Calculated properties

formula & space group & method & result & observed \\
\hline
ordered Ta$_{0.5}$Nb$_{0.5}$Al$_{3}$ & C2/m, #12 & rSCAN & computed bandgap energy 0.00 eV & - \\
Al$_{3}$PAs$_{2}$ & I$\bar{4}$m2, #119 & DFT-r2SCAN & minimum optical phonon frequency ω$_{min}$ at the Γ point (imaginary modes negative) 100.9 1/cm; average high-frequency dielectric constant 7.900; long-wavelength index of refraction (isotropic average) 2.811 & - \\
low-temperature chromic iodide & - & DFT-HSE06 & largest on-site spin moment 3.211 Bohr magnetons & ordered moment = 3 μB (for Cr, 4 K, neutron powder diffraction) \\
TiNbNi$_{4}$Al$_{2}$ & P4/mmm, #123 & DFT-PBE & volume per atom 13.1 Å³/atom & - \\